When terbium mononitride (#225) is calculated with r2SCAN, the ΔEf is -1.94 eV atom⁻¹. Experiment gives it a formation enthalpy of -350 kJ/mol (powder, 298 K, oxide melt solution calorimetry). When CaAu5 (P6/mmm) is calculated with r2SCAN, the average volume per atom is 20.6 A^3/atom. When K2Pd3O4 (#166) is calculated with PBEsol, of the electrons alone, at long wavelengths, the index of refraction (n) is 2.209 and the optical anisotropy Δn is 0.671. We ran an independent-particle absorption spectrum (r2SCAN, shifted to HSE06's gap) on NaAgTa2O6 (#146) (gap: HSE06, wavelength: 1310, thickness: 500) and found that its calculated blueshift of the optical absorption onset from the electronic band gap is 0.11 eV, its difference in optical absorption threshold between polarizations is 0.05 eV, its linear absorption coefficient at a wavelength of 1310 nm is 0.00 per μm, its theoretical maximum solar cell efficiency for a film 500 nm thick is 0.4 %, its 1310 nm refractive index is 2.18 and its Δn(1310 nm) is 0.012. When Nd3TiAs5 (#193) is calculated with r2SCAN+rVV10, the current spin polarisation (positive for majority spin) is 0.0 %, the root mean square Fermi velocity is 5.94 10⁵ m/s, the lowest intraband plasma frequency over all polarization directions is 1.87 eV, the resistivity–mean free path product is 32.2 10⁻¹⁶ Ω m², the ρ0λ along the optimal transport axis is 16.5 10⁻¹⁶ Ω m² and the worst-axis ρλ product is 61.6 10⁻¹⁶ Ω m². We ran r2SCAN+rVV10 on lithium trifluoroberyllate (#114) (treated as non-magnetic) and found that its density ρ is 1.80 g/cm^3 and its atomization energy per atom is 4.99 eV atom⁻¹. When SbAsBr6 (R3) is calculated with r2SCAN+D3, averaged at 300 K, the avg. mh* is 0.80 m0. We ran r2SCAN on BaSr2 (P-3m1) and found that its density ρ is 2.90 g/cm^3 and its atomization energy per atom is 1.86 eV atom⁻¹. We ran HSE06 on CaPbF4 (#227) and found that its average volume per atom is 15.6 A^3/atom. When BiInTeSe2 (#160) is calculated with r2SCAN+rVV10, the calculated electronic band gap is 0.77 eV. When fergusonite lanthanum niobate is calculated with r2SCAN, the density ρ is 5.86 g/cm^3 and the atomization energy per atom is 7.03 eV atom⁻¹. In the lab, it shows a density of 5.906 g/cm³ (monoclinic, powder, X-ray density, XRD unit cell). When ZrCuGe (#139) is calculated with PBEsol, the ρel-ph (T = 300 K, lowest-resistivity direction) is 12.52 uOhm cm, the resistivity anisotropy ρ_max/ρ_min is 1.21, the Ziman resistivity ρe-ph at T = 77 K is 1.78 uOhm cm, the temperature coefficient of resistivity (TCR) due to electron-phonon scattering at 300 K is 0.37 % per K, the Drude transport lifetime τtr at T = 300 K is 22.7 fs and the plasma frequency (PBEsol) is 4.03 eV.